DFT results

CaAu₅In (space group I4̄m2, #119) / DFT-r2SCAN / net magnetization: 0.00 μB/atom
MgO₄H₂ (space group P1̄, #2) / DFT-r2SCAN / mean atomic volume: 8.5 Å^3/atom
HfCoAs (space group Pnma), no spin / DFT-PBE / mean atomic volume: 14.9 Å^3/atom
sodium chromate (Na₂CrO₄) (space group P3̄m1, #164) / DFT-r2SCAN / D_calc: 2.82 g/cc / signed distance to the hull of all other phases (positive above): 48 meV/atom / cohesive energy E_c: 4.44 eV atom⁻¹; vs experiment: Na2CrO4 (Cmcm): cohesive energy = 2950.1 kJ/mol (enthalpy of atomisation at 298 K); Na2CrO4 (orthorhombic, Cmcm): density = 2.723 g/cm³ (298 K)
V2O2(CO3) (space group C2/c) / DFT-r2SCAN / largest local moment: 1.52 μB / saturation magnetization: 0.60 T / modulus of the electron spin polarization P(E_F): 100 % / magnetic energy difference ΔE = E_other − E_FM (lowest-energy other order): 2 meV per magnetic atom
NaLiBeCl4 (space group I-4) / DFT-PBE / calculated smallest direct band-gap energy E_g,dir: 5.77 eV
CdAl₂SeS₃ (space group R3̄m, #166) / DFT-PBE / net magnetization: 0.00 μB/atom
Er₂SnSb₂ (space group P4/nmm, #129) / DFT-r2SCAN / formation energy: -0.94 eV atom⁻¹
Ag₂MgGeS₄ (space group I4̄2m, #121) / DFT-r2SCAN / formation energy: -0.63 eV atom⁻¹
LiMgTi₄Pd₄ (space group P4/mmm, #123) / DFT-r2SCAN / mean atomic volume: 15.3 Å^3/atom
Li₄Sr₃Ge₂N₆ (space group C2/m, #12) / DFT-HSE06 / calculated band gap: 3.34 eV
UAu₂Bi₂ (space group P6₃/mmc, #194) / DFT-r2SCAN / net magnetization: 0.00 μB/atom
NiAs-type VP (space group P63/mmc) / DFT-r2SCAN / shear modulus: 110.6 GPa / Young's modulus: 255 GPa
LiCaF3 (space group Pnma) / DFT-r2SCAN / D_calc: 3.20 g/cc / signed distance to the hull of all other phases (positive above): 31 meV/atom / cohesive energy E_c: 5.04 eV atom⁻¹
Cu₂CoBr₄ (space group I4̄2m, #121) / r²SCAN+U+rVV10 / net magnetization: 0.00 μB/atom
WReF₈ (space group Cmmm, #65) / r²SCAN+U / largest local moment: 1.34 μB / saturation magnetization: 0.00 T / magnetic energy difference ΔE = E_other − E_FM (lowest-energy other order): -107 meV per magnetic atom
K₂FeBr₄ (space group I4̄2m, #121) / r²SCAN+U+rVV10 / D_calc: 2.36 g/cc / signed distance to the hull of all other phases (positive above): 145 meV/atom
Cs₄AgF₅ (space group I4, #79) / DFT-r2SCAN / D_calc: 4.99 g/cc / signed distance to the hull of all other phases (positive above): 52 meV/atom / cohesive energy E_c: 3.48 eV atom⁻¹
Na2Sc2As2O (space group I4/mmm) / DFT-HSE06 / calculated smallest direct band-gap energy E_g,dir: 0.09 eV
Cs₂InAlH₆ (space group Fm3̄m, #225) / DFT-r2SCAN / mean atomic volume: 17.0 Å^3/atom
CaZn₂N₂ (space group P3̄m1, #164) / evGW0 from r²SCAN / minimum direct band gap (evGW0): 2.05 eV; vs experiment: band gap = 1.9 eV (crystalline CaZn2N2, powder, 300 K, optical absorption)
LiSr₂Mg₂N₃ (space group P3m1, #156) / derived from the RPA on formation and cohesion (on PBEsol's orbitals) / ΔE_f per N atom (RPA): -1.80 eV
LiCuBeS₂ (space group C2/m, #12) / r²SCANh / formation energy: -0.90 eV atom⁻¹
Cr₂VO₇ (space group P6₃, #173) / r²SCAN+U / Li insertion capacity: 98 mAh/g / average Li insertion potential: 3.40 V